Calculated properties

According to DFT (r2SCAN), tetragonal Pm2Pt4P3 (I-4m2) has a cell volume per atom of 18.2 A^3/atom.

At the DFT (r2SCAN) level, ScHf3B2N3 (P3m1) shows a cell volume per atom of 11.0 A^3/atom.

According to DFT (r2SCAN), monoclinic Hg4B4O8·H2O (C2) has a cell volume per atom of 14.3 A^3/atom.

According to r²SCAN+rVV10, tetragonal Rb2MgBr4 (I4/mmm) has a cell volume per atom of 33.4 A^3/atom.

In the lab, RbGeCl3 (P21/m) shows a volume of 30.86 Å³/atom (diffraction). According to DFT (r2SCAN), monoclinic RbGeCl3 (P21/m) has a cell volume per atom of 31.2 A^3/atom.

At the r²SCAN+rVV10 level, Ba(IO3)(NO3) (Pmn21) shows a cell volume per atom of 17.3 A^3/atom.

In the lab, MgWO4 (P2/c) shows a volume of 11.00 Å³/atom (diffraction). At the rev-vdW-DF2 level, huanzalaite (MgWO4) shows a cell volume per atom of 11.1 A^3/atom.

According to r²SCAN+rVV10, monoclinic KNa2BP2 (C2/m) has a cell volume per atom of 25.1 A^3/atom.

According to DFT (r2SCAN), trigonal KLiHg2As2 (P-3m1) has a cell volume per atom of 24.9 A^3/atom.

According to DFT (r2SCAN), tetragonal NaInSnTe4 (I-4) has a cell volume per atom of 39.0 A^3/atom.

At the r²SCAN+rVV10 level, NaCl3 (R-3m) shows a cell volume per atom of 27.7 A^3/atom.

According to DFT (r2SCAN), trigonal LiMgGa (P-3m1) has a cell volume per atom of 17.6 A^3/atom.

According to r²SCAN+rVV10, AgAuTe (C222) has a cell volume per atom of 25.3 A^3/atom.

Experimentally, CsGaCl4 (Pnma) has a volume of 32.73 Å³/atom (diffraction). At the r²SCAN+rVV10 level, orthorhombic CsGaCl4 (Pnma) shows a cell volume per atom of 31.4 A^3/atom.

At the DFT (r2SCAN) level, rhombohedral La2SnPo (R-3m) (non-spin-polarized) shows a cell volume per atom of 36.9 A^3/atom.

According to r²SCAN+rVV10, trigonal NaIn2S3 (P-3m1) has a cell volume per atom of 21.0 A^3/atom.